K1 Mo1 O6 V1 (P1) | r2SCAN+rVV10 | calculated energy gap 2.82 eV
Br2 S1 (P2_1) | HSE06 | calculated energy gap 2.13 eV
Cu1 Li1 Se3 Th1 (Cmcm) | HSE06 | calculated energy gap 2.19 eV
Ac1 Cu1 Se3 Sr1 (Cmcm) | HSE06 | calculated energy gap 2.28 eV
Ge1 Mg1 P2 (I-42d) | HSE06 | calculated energy gap 2.07 eV; vs measured: Ge1 Mg1 P2 (sphalerite, F-43m): band gap = 2.0 eV
beta-OsP4 (P-1) | HSE06 | calculated energy gap 1.99 eV; vs measured: band gap = 0.6 eV (h, triclinic, powder, 450 to 500 K, thermal gap, twice the resistivity activation energy, resistivity vs temperature)
Hg3 S4 Tl2 (C2) | r2SCAN+rVV10 | calculated energy gap 1.79 eV; vs measured: Hg3 S4 Tl2 (C2/c): optical gap = 2.05 eV (at an unstated temperature)
Co2 Cs1 S2 (I4/mmm) | PBE | calculated energy gap 0.00 eV
Mn1 O4 Sb1 (I4_1md) | r2SCAN+rVV10 | calculated energy gap 0.00 eV
Cs1 I2 In1 (Amm2) | evGW0 | calculated energy gap 3.97 eV
MgBe(SO4)2 (P-4) | r2SCAN | calculated energy gap 6.84 eV
Al1 Li1 O8 S2 (Cm) | PBE0 | calculated energy gap 8.62 eV
K3 S2 Se1 (P-62m) | HSE06 | calculated energy gap 1.95 eV
F6 Fe1 Mg1 Na1 (Pm) | r2SCAN+U | calculated energy gap 3.83 eV
α-Si3N4 | HSE06 | calculated energy gap 6.14 eV; vs measured: optical gap = 5.6 eV (powder, diffuse reflectance edge)
Cd1 In1 S4 Sc1 (Imma) | DD-r2SCANH with spin-orbit coupling | calculated energy gap 2.72 eV
F6 Mg2 Sn1 (P-31m) | HSE06 | calculated energy gap 5.60 eV
Cs1 H2 K1 (R-3m) | HSE06 | calculated energy gap 3.48 eV
LuTaRu6B (F-43m) | r2SCAN | calculated energy gap 0.00 eV
HfZrCo4 (F-43m) | r2SCAN | calculated energy gap 0.00 eV
Ag1 In1 Se4 Sn1 (I-4) | HSE06+D3 | calculated energy gap 1.59 eV; vs measured: Ag1 In1 Se4 Sn1 (tetragonal): band gap = 0.94 eV
B1 H1 S1 (P2_13) | r2SCAN | calculated energy gap 3.87 eV
Hg1 Pd1 S2 (P2_1/c) | HSE06 | calculated energy gap 1.49 eV
Cu2 O3 Sr1 (Cmmm) | HSE06 | calculated energy gap 2.94 eV
orthorhombic MgSiN2 (Pna21) | DD-RSH-CAM | calculated energy gap 6.45 eV; vs measured: band gap = 5.6 eV (X-ray emission and absorption)
La1 Li1 O4 Ti1 (I-4) | r2SCAN | calculated energy gap 4.54 eV
(C2H10N2)(Br2)Br2 (C2/c) | HSE06+D3 | calculated energy gap 3.57 eV
Cs3AuO2 (P42/mnm) | HSE06 | calculated energy gap 3.09 eV
Ba1 O6 Sr1 Zr2 (Fm-3m) | r2SCAN | calculated energy gap 3.81 eV
Cu3 La4 Mo1 O12 (Pmmn) | r2SCAN | calculated energy gap 0.93 eV
Ag1 Au1 C2 N2 (Immm) | HSE06 | calculated energy gap 2.45 eV
Al3 B1 O6 (P-1) | r2SCAN+U | calculated energy gap 6.19 eV